Simulation summary

niobium tin carbide MAX phase (P6_3/mmc) was studied in BLYP, where its formation enthalpy equals -0.30 eV/atom. As measured, Sb2Se3 (Pnma) has a smallest direct gap of 1.22 eV. orthorhombic Sb2Se3 (Pnma) was studied in DFT-LDA, where its computed smallest direct band-gap energy Eg,dir equals 0.76 eV. In the lab, AgAlSe2 (I-42d) shows a = 5.968 Å. Within r²SCAN+D4, chalcopyrite silver aluminum selenide is found to have an a-axis length of 5.981 Å and a c-axis length of 10.875 Å. Experimentally, Cr2O3 (R-3c) has a bulk modulus of 238 GPa (eskolaite, isothermal). Within PBE0, corundum-type chromia is found to have a bulk modulus of 240 GPa.